Computed values

* GeC3O8 (space group C2), +4.5% biaxial strain in the (001) plane: DFT (r2SCAN) average volume per atom 9 Å³/atom
* Ba3 Bi1 Na1 O6 (space group No. 167), -2% axial strain in the [1-100] direction: DFT (LDA) average volume per atom 17 Å³/atom
* Ba2 Hf1 O6 Zr1 (space group No. 123): DFT (LDA) average volume per atom 14 Å³/atom
* Al1 Ga2 P1 Sb2 (space group No. 44): DFT (PBE) average volume per atom 27 Å³/atom
* ordered GaP0.4As0.6 (space group No. 44), +2% axial strain in the [010] direction: PET-OMAD-S (machine-learned potential) average volume per atom 22 Å³/atom
* Co3 Fe5 (space group No. 229), biaxial ε∥ = +0.8%, (001) plane: DFT (PBEsol) average volume per atom 11 Å³/atom
* C1 Si1 W2 (space group No. 166), P = 4.5 GPa: DFT (PBEsol) average volume per atom 12 Å³/atom
* F3 O1 V1 (space group No. 30), biaxial ε∥ = -0.75%, (100) plane: PET-OMat-S+D3(BJ) (machine-learned potential) average volume per atom 14 Å³/atom [experimental value: unstrained F3 O1 V1 (P21/c): volume 13.02 Å³/atom (183 K, diffraction)]